Calculated properties

* α-TeO2 (space group P41212), temperature: 300, bands: hse06, carriers: holes, doping: 19: derived from HSE06 and from r2SCAN's bands fitted to HSE06's (with spin-orbit coupling) theoretical fundamental gap including spin–orbit effects 4.06 eV; vs observed: optical gap = 3.75 eV (α)
* In$_{2}$ICl (space group #166): r2SCAN+rVV10 theoretical energy gap 0.9 eV
* BiPdZr (space group #216), element: Pd: r2SCAN, with a core hole mean Pd 3d5/2 BE (with core hole) 337.78 eV, maximum Pd 3d5/2 BE difference between sites 0.00 eV
* Hg$_{3}$(BO$_{3}$)$_{2}$ (mercury(II) orthoborate) (space group #167): DFT (r2SCAN) volume 14 A^3/atom; vs observed: volume = 13.55 Å³/atom (293 K, diffraction)
* Ga$_{3}$In$_{6}$Co$_{2}$Ba (space group #191): DFT (PBEsol) theoretical energy gap 0.0 eV
* YSnP2 (space group R-3m), (10-14) surface: DFT (r2SCAN) γ$_{surf}$ 0.5 J/m2
* tetragonal Pb$_{2}$CsBr$_{5}$ (space group #140): HSE06+D3 magnetic moment 0.0 Bohr magnetons per atom
* SnHg$_{3}$F$_{6}$ (space group #2): r2SCAN+rVV10 magnetic moment 0.0 Bohr magnetons per atom